First-principles data

hexagonal TiReS$_4$ (titanium rhenium sulfide) [P$\bar{6}$m2, no. 187] | PBE+D3(BJ) | V/N 17.6 A^3/atom
HfWS5 [I4mm], at 1 GPa | PET-OMAD-S (machine-learned potential) | V/N 33.1 A^3/atom
YAlO3 [Imma], +2% biaxial strain in the (001) plane, other dimensions held | PBEsol | m$_h$* (harmonic average over directions) 1.064 mₑ | ΔE vs. the undeformed cell 10.21 meV atom⁻¹ | mean in-plane normal stress in the tension-positive convention 7.931 GPa
orthorhombic AlGa$_2$N$_3$ (aluminum gallium nitride) [Cmc2$_1$, no. 36] | HSE06@PBE | calculated lowest direct band-gap energy E$_{dir}$ 4.013 eV; vs measured: AlGa2N3 (alloy, P63mc): band gap = 4.09 eV (film, photoluminescence peak)